Computed values

Experiment gives GeO2 (rutile, P42/mnm) a band gap of 4.68 eV. Within DFT-HSE06, beta-cristobalite-type GeO2 (I-42d) is found to have a calculated band gap of 5.7 eV. Within HISS, HfZrO4 (HZO) (C2/m) (lattice fixed to that of HfTiO4) is found to have a calculated band gap of 6.8 eV. Mg2RuGa (P63/mmc) was studied in DFT-r2SCAN, where its calculated band gap equals 0.0 eV. Within DSH, ScGaAlN3 (P3m1) ((0001)-plane biaxial strain: -0.75%) is found to have a calculated band gap of 2.8 eV. CaS3 (calcium trisulfide) (Aea2) ((001)-plane biaxial strain: -1.5%) was studied in r2SCAN+D3(BJ)-ATM, where its calculated band gap equals 1.2 eV. Experimentally, unstrained InSe (P63/mmc) has a band gap of 1.27 eV (300 K, optical absorption). beta-InSe (P63/mmc) (-1% uniaxial strain along [1-100]) was studied in HSE06+D3, where its calculated band gap equals 1.3 eV. Measurements on unstrained MoTe2 (2H, P63/mmc) find a band gap of 1.0 eV. Within DD-r2SCANH, 2H-MoTe2 (P63/mmc) (-1% uniaxial strain along [0001]) is found to have a calculated band gap of 1.1 eV. Within DFT-HSE06, Ga2B2AsBi3 (C2) is found to have a calculated band gap of 0.0 eV. When unstrained YB2 (P6/mmm) is measured, the band gap is 0 eV (metallic, no gap). YB2 (yttrium diboride) (I4/mmm) (lattice fixed to that of YC2) was studied in DFT-HSE06, where its calculated band gap equals 0.0 eV. Within DFT-HSE06, wolframite InTaO4 (P2/c) (+2.25% shear strain between [100] and [010]) is found to have a calculated band gap of 5.3 eV. LaRhAsO (P4/nmm) was studied in DFT-HSE06, where its calculated band gap equals 0.0 eV. Hf2TiN2 (R-3m) (+2.25% shear strain between [0001] and [1-100]) was studied in HSE03+SOC, where its calculated band gap equals 0.0 eV. Within PBEsol0, CsNa2I3 (P-3m1) is found to have a calculated band gap of 5.1 eV. V4Ni (C2/m) (biaxially strained by +3% in the (001) plane, cell otherwise fixed) was studied in DFT-HSE06, where its calculated band gap equals 0.0 eV. Within SOGGA, Ra2AsI (R-3m) is found to have a calculated band gap of 1.1 eV. Within DFT-HSE06, TaW2Mo (Immm) is found to have a calculated band gap of 0.0 eV. Within DFT-HSE06, Ti3TaSi2 (Cmmm) is found to have a calculated band gap of 0.0 eV. Li2HgSiS3Se (Cm) was studied in GW (G0W0@PBE), where its calculated band gap equals 2.7 eV. Within DFT-HSE06, InAlO3 (Pmn21) is found to have a calculated band gap of 3.2 eV. VPb2Br6 (C2/m) was studied in HSE12s, where its calculated band gap equals 3.1 eV. VWP2 (P-3m1) was studied in HSEsol, where its calculated band gap equals 0.0 eV. Within DFT-HSE06, Ag2GeTeO6 (R3) (on the lattice of Ag2SiTeO6) is found to have a calculated band gap of 2.3 eV. Within WC, NaGaTe2 (P-4m2) is found to have a calculated band gap of 0.2 eV. KTaF6 (potassium hexafluorotantalate) (Fm-3m) (lattice fixed to that of TlTaF6) was studied in DFT-r2SCAN, where its calculated band gap equals 7.2 eV.